Calculated properties

| crystal | space group | case | experiment | functional | atomic volume [A^3/atom] |
|---|---|---|---|---|---|
| Sc3As2S | Immm | - | - | HSE06 | 19.4 |
| silver sesquioxide (Ag2O3) | Fdd2 | -1.5% [001] uniaxial strain | unstrained Ag2O3 (Fdd2): volume = 12.36 Å³/atom (diffraction) | AM05 | 12.5 |